Calculations on MgAg4In [C2/m] with DFT-r2SCAN yield a cell volume per atom of 18 Å^3/atom.
Calculations on ternary skutterudite Ge3Ir2S3 [R-3] with DFT-r2SCAN yield a cell volume per atom of 18 Å^3/atom.
With DFT-r2SCAN, we obtain for GdYFe2O6 [Pmc21] a cell volume per atom of 11 Å^3/atom.
Calculations on Ta2Mn3Ge [P63/mmc] with DFT-r2SCAN yield a cell volume per atom of 14 Å^3/atom.
With DFT-r2SCAN, we obtain for TaP (tantalum phosphide) [I41md] a cell volume per atom of 16 Å^3/atom.
Calculations on HgIn [R-3m] with r2SCAN+rVV10 yield a cell volume per atom of 25 Å^3/atom. In experiments on it, the volume is 24.12 Å³/atom (diffraction).
With DFT-HSE06, we obtain for double perovskite strontium zinc tungstate [P21/c] a cell volume per atom of 13 Å^3/atom. In experiments on Sr2ZnWO6 (P21/c), the volume is 12.52 Å³/atom (diffraction).
Calculations on TiCu2P [I41/amd] with DFT-r2SCAN yield a cell volume per atom of 13 Å^3/atom.
With r2SCANh, we obtain for In3AsS2 [Pmma] a cell volume per atom of 29 Å^3/atom.
Calculations on Mn6Ga2N [Fm-3m] with DFT-r2SCAN yield a cell volume per atom of 13 Å^3/atom.
With r2SCAN+rVV10, we obtain for BiGaTe [Pnma] a cell volume per atom of 31 Å^3/atom.
Calculations on Rh6CuIn3Ga2 [Cmmm] with DFT-r2SCAN yield a cell volume per atom of 15 Å^3/atom.
Calculations on Ti3SnO8 [Immm] with DFT-r2SCAN yield a cell volume per atom of 11 Å^3/atom.
Calculations on CaAlBi [I4/mmm] with r2SCAN+rVV10 yield a cell volume per atom of 27 Å^3/atom.
Calculations on Nb3V [Cmcm] with DFT-r2SCAN yield a cell volume per atom of 17 Å^3/atom.
With r2SCAN+U, we obtain for Li2Zn5Si5O16 [P1] a cell volume per atom of 12 Å^3/atom.
Calculations on Ca6N2Te3 [R-3c] with r2SCAN+rVV10 yield a cell volume per atom of 25 Å^3/atom.
With r2SCAN+rVV10, we obtain for CsY3Cu2Te6 [C2/m] a cell volume per atom of 32 Å^3/atom.
Calculations on CdPtRh2O6 [Cmmm] with DFT-r2SCAN yield a cell volume per atom of 11 Å^3/atom.
With DFT-HSE06, we obtain for ordered Mg0.25Hg0.75S [P-43m] a cell volume per atom of 25 Å^3/atom.
Calculations on irarsite (IrAsS) [P213] with DFT-r2SCAN yield a cell volume per atom of 16 Å^3/atom.
Calculations on Li3Pb [Fm-3m] with DFT-r2SCAN yield a cell volume per atom of 18 Å^3/atom. Experiment gives it a volume of 18.69 Å³/atom (diffraction).
Calculations on TiTa3 [Fm-3m] with DFT-r2SCAN yield a cell volume per atom of 18 Å^3/atom.
With r2SCAN+rVV10, we obtain for Ag16Sn7IrTe8S16 [Fmm2] a cell volume per atom of 26 Å^3/atom.
Calculations on AgFeMo2O8 [C2/m] with r2SCAN+rVV10 yield a cell volume per atom of 14 Å^3/atom.
With DFT-r2SCAN, we obtain for Zr5CrSb2 [I4/mcm] a cell volume per atom of 22 Å^3/atom.
Calculations on BiFe(BO3)2 [R-3] with r2SCAN+U yield a cell volume per atom of 11 Å^3/atom.
Calculations on Ba8CaZn7As8F8 [I-4m2] with r2SCANh yield a cell volume per atom of 22 Å^3/atom.
Calculations on Ni6CuZn3 [P21/m] with DFT-r2SCAN yield a cell volume per atom of 11 Å^3/atom.
With DFT-r2SCAN, we obtain for Sc2HfN3 [P-3m1] a cell volume per atom of 11 Å^3/atom.
Calculations on LiCa2Pd3 [R-3m] with DFT-r2SCAN yield a cell volume per atom of 19 Å^3/atom.
With DFT-r2SCAN, we obtain for Ni4PdPt3 [P4/mmm] a cell volume per atom of 13 Å^3/atom.